## Mn2CoAl in F-43m, +3% shear strain between [110] and [001]
r2SCAN+rVV10 results
remark: doubtful: the run may have ended in a false, metastable or unconverged electronic or spin state
net spin moment: 2.0 μ_B/atom
experiment: unstrained Mn2CoAl (F-43m): saturation moment per atom 0.5 μB (polycrystal, 5 K, SQUID magnetometry)

## CuAgS$_{4}$O$_{10}$ in P-1, on the lattice of CuAgSe4O10
rVV10 results
net spin moment: 0.0 μ_B/atom

## Mn$_{4}$Pd$_{3}$Fe in P4/mmm
DFT-LDA results
net spin moment: 2.3 μ_B/atom

## Cs$_{2}$MoF$_{5}$ in P4/mmm, +1.5% biaxial strain in the (001) plane, other dimensions held
DFT (r2SCAN) results
remark: not the ground state
net spin moment: 0.4 μ_B/atom

## IrWO$_{4}$ in I4$_{1}$md
HSE12s results
net spin moment: 0.2 μ_B/atom

## LiNiAl$_{2}$ in Fm-3m, on the lattice of LiPtAl2
r2SCAN+rVV10 results
net spin moment: 0.0 μ_B/atom

## Ba2Ni3S5 in Cmmm
LDA+SOC results
net spin moment: 0.0 μ_B/atom

## SrLaFe$_{2}$O$_{6}$ in Fm-3m
MS-PBEl results
net spin moment: 0.7 μ_B/atom

## CoNi2Al in R-3m
PBEsol+SOC results
net spin moment: 0.6 μ_B/atom

## Mn$_{2}$AlSi$_{2}$ in P-3m1
rMS-RPBEl results
remark: not the ground state
net spin moment: 0.9 μ_B/atom

## MnIr$_{2}$Ga in P4/mmm
PBEsol+SOC results
net spin moment: 1.0 μ_B/atom

## CaRuO$_{4}$ in I4$_{1}$/a, -0.5% biaxial strain in the (001) plane
hybrid DFT (HSE06) results
net spin moment: 0.0 μ_B/atom

## HfTi$_{2}$Li$_{3}$ in P4/mmm
DFT (PBEsol) results
net spin moment: 0.1 μ_B/atom

## Ca$_{2}$PtFeN in P4/mmm
DFT (PBEsol) results
net spin moment: 0.2 μ_B/atom

## CeHg in Pm-3m
DFT-LDA results
net spin moment: 0.6 μ_B/atom

## L12 TiCo$_{3}$ in Pm-3m, +2.4% biaxial strain in the (110) plane, other dimensions held
DFT (r2SCAN) results
remark: doubtful
net spin moment: 0.7 μ_B/atom